At the HSE06 level, Ag2HgPbS2Te2 (space group C2) (remark: doubtful) shows a calculated E_g^dir of 0.203 eV.
According to LDA, CuSc2AlO5 (space group P3m1) has a calculated E_g^dir of 0.175 eV.
At the HSE06 level, Rb2SiH6 (space group Fm-3m) (-3% biaxial strain in the (111) plane, other dimensions held) shows a calculated E_g^dir of 3.722 eV, an E_strained − E_unstrained of 4.295 meV/atom and a ⟨σ_∥⟩ (tension positive) of -1.473 GPa.
According to GW (G₀W₀@HSE06), rhombohedral magnesium indium oxide Mg3In2O6 (space group R3m, no. 160) has a calculated E_g^dir of 3.779 eV.
According to HSE06, rhombohedral Zn3Cd2STe4 (space group R3m, no. 160) (shear strain of +6.75% between the [1-100] and [11-20] directions) has a calculated E_g^dir of 1.043 eV, an E_strained − E_unstrained of 6.911 meV/atom and a shear stress τ of 1.088 GPa.
According to r²SCAN+rVV10, C12H14Cl2N2O8 (space group P-1) (at 4.5 GPa) has a calculated E_g^dir of 3.669 eV.
According to HSE06, Cu2MoSe4 (space group I-42m) has a calculated E_g^dir of 1.811 eV and a 50th-percentile optical transition energy of 4.186 eV.
According to TPSSh, cubic methane (space group I-43m, no. 217) (external pressure of 1 GPa) has a calculated E_g^dir of 9.583 eV.
According to HSE06, orthorhombic barium zirconium titanium oxide Ba3ZrTi2O9 (space group Pmm2, no. 25) (biaxially strained by +2% in the (010) plane) has a calculated E_g^dir of 4.069 eV.
According to r²SCAN, monoclinic calcium orthovanadate (space group C2, no. 5) has a calculated E_g^dir of 4.037 eV. Experimentally, Ca3V2O8 (R3c) has a band gap of 3.55 eV (powder, UV-vis diffuse reflectance).
According to HSE06, orthorhombic Sr5Se2S2Te (space group Immm, no. 71) has a calculated E_g^dir of 3.027 eV.
At the HSE06 level, monoclinic Hg2Cs2Br2I3Cl (space group Pm, no. 6) (under uniaxial strain of +1.6% in the [001] direction) (remark: doubtful: it relaxed to a cell whose proportions differ from the given one's by over 8%) shows a calculated E_g^dir of 3.322 eV, a directionally averaged hole effective mass (harmonic mean) of 1.680 m₀, an E_strained − E_unstrained of 2.322 meV/atom and a uniaxial tensile stress (negative in compression) of 0.107 GPa.
At the HSE06+D3(BJ) level, C14H16Ag2N6O8 (space group P-1) (at 4 GPa) shows a calculated E_g^dir of 4.060 eV.
At the r²SCANh level, Mg2SiO4 (space group P-3m1) (-2.4% biaxial strain in the (0001) plane, other dimensions held) shows a calculated E_g^dir of 6.834 eV. Experimentally, unstrained Mg2SiO4 (forsterite, Pnma) has a band gap of 8.7 eV (300 K, normal-incidence specular reflectance).
According to LDA+SOC, α-sodium monouranate has a calculated E_g^dir of 1.617 eV.
According to GW (G₀W₀@HSE06), orthorhombic Al3In2PAs4 (space group Imm2, no. 44) (biaxially strained by +3% in the (001) plane) has a calculated E_g^dir of 1.853 eV.
At the HISS level, triclinic C18H14O2S2 (space group P-1, no. 2) shows a calculated E_g^dir of 1.797 eV and a directionally averaged hole effective mass (harmonic mean) of 1.514 m₀.
According to PBEsol, monoclinic HgAg2SiS3Se (space group Cm, no. 8) has a calculated E_g^dir of 0.454 eV.
According to r²SCAN, hexagonal zirconium diselenide (space group P6_3mc, no. 186) has a calculated E_g^dir of 1.386 eV. Experiment gives ZrSe2 (P-3m1) a smallest direct gap of 1.61 eV.
According to LDA, monoclinic indium gallium aluminum arsenide InGa5Al2As8 (space group C2, no. 5) (external pressure of 1.5 GPa) has a calculated E_g^dir of 0.557 eV.
At the HSE06 level, BiOF (space group R-3m) shows a calculated E_g^dir of 4.517 eV. Experimentally, BiOF (P4/nmm) has a band gap of 3.6 eV (approximate value).
According to HSE06, Ge2Te5 (space group C2/m) (+3.6% shear strain between [100] and [010]) has a calculated E_g^dir of 0.745 eV, an E_strained − E_unstrained of 1.388 meV/atom and a shear stress τ of 0.467 GPa.
According to rVV10, monoclinic C14H8Se2 (space group P2_1/c, no. 14) has a calculated E_g^dir of 2.272 eV.
According to r²SCAN+rVV10+SOC, triclinic C8H6Br4 (space group P-1, no. 2) (external pressure of 8 GPa) has a calculated E_g^dir of 3.084 eV.